Calculated properties

Compound; Symmetry; System; experiment; Theory; Calculated band gap Eg [eV]
Al3 Ir1 Lu2; P6_3/mmc, No. 194; -; -; r2SCAN; 0.00
Li2 Mg1 Se2; P4_2/nmc, No. 137; -; -; DD-r2SCANH with spin-orbit coupling; 4.50
Ga1 Te1; P-3m1, No. 164; -; Ga1 Te1 (C2/m): band gap = 1.69 eV (298 K); HSE06; 1.29
In1 Na1 O3 Si1; Cc, No. 9; -; -; HSE06; 1.70
Ca3 Na3 Nb1 O7; R3, No. 146; -; -; HSE06; 5.20
Cd1 Cu2 S2 Se2 Si1; Pmn2_1, No. 31; -; -; r2SCAN+rVV10; 1.08
Ba4 Ca4 F19 H5 Sr4; P-42m, No. 111; -; -; HSE06; 4.07
ScIrS3; R-3; -; -; HSE06; 1.62
Cs2 O4 Si1 Sr1; P2_1/m, No. 11; -; -; HSE06; 5.24
Al1 La2 O6 Rh1; P2_1/c, No. 14; -; -; TASK; 1.30
Hf3 In1 Re2; P4/mmm, No. 123; -; -; r2SCAN; 0.00
Fe3 Mn1 Pu4 Si4; P-42m, No. 111; -; -; HSE06; 0.00
Co7 F16 Sr1; Fm-3m, No. 225; -; -; HSE06; 5.30
Cu1 N3 Si2; Cmc2_1, No. 36; -; -; r2SCAN; 2.12
Hf2 K1 La1 O6; P2_1/m, No. 11; -; -; HSE06; 5.22
Pb15NiS32; I4; -; -; HSE06; 0.92
K1 O1 Te2 Ti2; P4/mmm, No. 123; -; -; r2SCAN+rVV10; 0.00
Ag1 Cl6 Cu1 Re1; P2_1, No. 4; -; -; HSE06; 2.30
Ba1 La2 Se5 Zn1; I4/mcm, No. 140; -; -; HSE06; 1.65
Zn4V2O9; P21; -; -; HSE06; 4.25
K2PaTaO6; Fm-3m; -; -; HSE06; 4.90
orthorhombic CdSnO3; -; -; optical gap = 3.0 eV (at an unstated temperature); G0W0 with spin-orbit coupling; 2.83
CdAl3PbAs5; P1; start: r²SCAN; -; GW (G0W0@r2SCAN); 1.26
La2 O7 Sr1 W1; Cmcm, No. 63; -; -; HSE06; 3.00